| Formula | Space group | System | experiment | Functional | Result |
|---|---|---|---|---|---|
| rock-salt CdS | Fm-3m | +1% uniaxial strain along [111], other dimensions held | unstrained CdS (P63mc): band gap = 2.58 eV (at 1.3 K) | MS-B86bl | calculated Eg^dir 1.919 eV |
| ScCuOTe | P4/nmm | - | - | WC | calculated energy band gap 0.54 eV |